compound, symmetry, system, theory, remark, result, expt.
IrRh2Al3, "Cmmm, #65", -, PW91, -, density of electronic states g(E) within roughly 0.2 eV on either side of the Fermi level 0.309 states/eV per atom, -
Li2MgPb, "Fm-3m, #225", -, MS2, -, density of electronic states g(E) within roughly 0.2 eV on either side of the Fermi level 0.251 states/eV per atom; mean Fermi speed 8.678 10⁵ m/s, -
Pd2AuNiGe2, "P-6m2, #187", -, DFT-r2SCAN, -, density of electronic states g(E) within roughly 0.2 eV on either side of the Fermi level 0.464 states/eV per atom, -
B1 VC, -, (001) in-plane biaxial strain of +1.6%, DFT (LDA), -, density of electronic states g(E) within roughly 0.2 eV on either side of the Fermi level 0.575 states/eV per atom; mean Fermi speed 4.590 10⁵ m/s, -
MnNbP2, "P-3m1, #164", using the MnVP2 cell parameters, DFT-PBEsol, -, density of electronic states g(E) within roughly 0.2 eV on either side of the Fermi level 0.562 states/eV per atom; mean Fermi speed 3.287 10⁵ m/s; spin polarization near the Fermi level 2.09 %; largest atomic spin magnetic moment 1.283 μB, -
MnCoNi, "P3m1, #156", -, DFT-PBEsol, -, density of electronic states g(E) within roughly 0.2 eV on either side of the Fermi level 1.609 states/eV per atom; mean Fermi speed 1.985 10⁵ m/s; spin polarization near the Fermi level 18.98 %; largest atomic spin magnetic moment 2.131 μB, -
BaTi3O6, "R32, #155", -, DFT-PBEsol, -, density of electronic states g(E) within roughly 0.2 eV on either side of the Fermi level 0.564 states/eV per atom; spin polarization near the Fermi level 88.32 %; largest atomic spin magnetic moment 0.679 μB, -
MoFeSn, "P6_3/mmc, #194", -, DFT-PBEsol, -, density of electronic states g(E) within roughly 0.2 eV on either side of the Fermi level 0.839 states/eV per atom; largest atomic spin magnetic moment 2.042 μB, -
Co2ZrSi2, "I4/mmm, #139", +3% axial strain along [001] at fixed cross-section, DFT-PBEsol, -, density of electronic states g(E) within roughly 0.2 eV on either side of the Fermi level 0.499 states/eV per atom; strain energy 11.96 meV/atom; uniaxial stress (tension positive) 9.715 GPa, -
Ti3Hf2C2N3, "Imm2, #44", (001) in-plane biaxial strain of +2%, DFT-PBEsol, -, density of electronic states g(E) within roughly 0.2 eV on either side of the Fermi level 0.344 states/eV per atom, -
WRuO4, "Cmmm, #65", -, DFT-PBEsol, -, density of electronic states g(E) within roughly 0.2 eV on either side of the Fermi level 0.454 states/eV per atom, -
rutile IrO2, -, "under biaxial strain of -2.25% in the (001) plane, other dimensions fixed", DFT-PBEsol, -, density of electronic states g(E) within roughly 0.2 eV on either side of the Fermi level 0.440 states/eV per atom; strain energy 22.89 meV/atom; mean in-plane normal stress in the tension-positive convention -15.66 GPa, -
PbHgSTe, "P4/mmm, #123", -, SCAN, -, density of electronic states g(E) within roughly 0.2 eV on either side of the Fermi level 0.336 states/eV per atom; mean Fermi speed 7.197 10⁵ m/s, -
CoIr2, "P-3m1, #164", (0001) in-plane biaxial strain of +2%, DFT (LDA), -, density of electronic states g(E) within roughly 0.2 eV on either side of the Fermi level 1.171 states/eV per atom; mean Fermi speed 4.408 10⁵ m/s; spin polarization near the Fermi level -15.35 %; largest atomic spin magnetic moment 1.341 μB, -
NbCoSi2, "Pmmm, #47", using the HfCoSi2 cell parameters, DFT-r2SCAN, -, density of electronic states g(E) within roughly 0.2 eV on either side of the Fermi level 0.612 states/eV per atom; mean Fermi speed 3.849 10⁵ m/s; spin polarization near the Fermi level -18.91 %; largest atomic spin magnetic moment 1.156 μB, -
PdSn4, "Ccce, #68", -0.5% uniaxial deformation along [001], DFT-r2SCAN, -, density of electronic states g(E) within roughly 0.2 eV on either side of the Fermi level 0.333 states/eV per atom; strain energy 0.184 meV/atom; uniaxial stress (tension positive) -0.384 GPa, -
BiTaSe4, -, "two-dimensional structure, in-plane uniaxial ε = +1%, ⊥ shortest lattice translation, other dimensions kept constant", MS2, -, density of electronic states g(E) within roughly 0.2 eV on either side of the Fermi level 0.276 states/eV per atom, -
ordered Ta0.5Nb0.5P, "Pmm2, #25", +2% uniaxial deformation along [010], revPBE, doubtful, density of electronic states g(E) within roughly 0.2 eV on either side of the Fermi level 0.106 states/eV per atom, -
TiN, "I4/mmm, #139", -, PBE+D3(BJ), -, density of electronic states g(E) within roughly 0.2 eV on either side of the Fermi level 0.583 states/eV per atom; mean Fermi speed 3.828 10⁵ m/s; spin polarization near the Fermi level -1.99 %; largest atomic spin magnetic moment 0.123 μB, -
hcp Os, -, -, optB86b-vdW, -, density of electronic states g(E) within roughly 0.2 eV on either side of the Fermi level 0.612 states/eV per atom; mean Fermi speed 7.805 10⁵ m/s; VRH shear modulus G 265.5 GPa; Young's modulus E in the Hill approximation 658.0 GPa; elastic stiffness constant C11 760.1 GPa; elastic stiffness constant C12 240.3 GPa, "shear modulus 275.2 GPa (single crystal, Hill average of measured single-crystal constants), Young's modulus 620 GPa (hexagonal, 298 K), C11 749.5 GPa (single crystal, 300 K), C12 229.9 GPa (single crystal, 300 K)"
LaFe3Sn2, "P6/mmm, #191", -, PBE+rVV10L, -, density of electronic states g(E) within roughly 0.2 eV on either side of the Fermi level 0.980 states/eV per atom; spin polarization near the Fermi level -19.83 %; largest atomic spin magnetic moment 2.355 μB, -
HCoSe2, "Cmcm, #63", -, rSCAN, -, density of electronic states g(E) within roughly 0.2 eV on either side of the Fermi level 0.292 states/eV per atom, -
TaNbMn2Ru4, "R-3m, #166", (0001) in-plane biaxial strain of -2%, DFT-PBE, -, density of electronic states g(E) within roughly 0.2 eV on either side of the Fermi level 0.742 states/eV per atom; spin polarization near the Fermi level 69.69 %; largest atomic spin magnetic moment 3.423 μB; strain energy 16.47 meV/atom; mean in-plane normal stress in the tension-positive convention -8.958 GPa, -
MoPtSeTe3, "P3m1, #156", -, DFT (LDA), -, density of electronic states g(E) within roughly 0.2 eV on either side of the Fermi level 0.534 states/eV per atom, -